{"formula": "BaTiS3 (barium titanium sulfide)", "sg": "C2/m, #12", "xc": "r²SCAN", "theoretical Eg [eV]": 0.00, "observed": "BaTiS3 (quasi-1D hexagonal, P63cm): band gap 0.35 eV (polarised infrared transmission)"}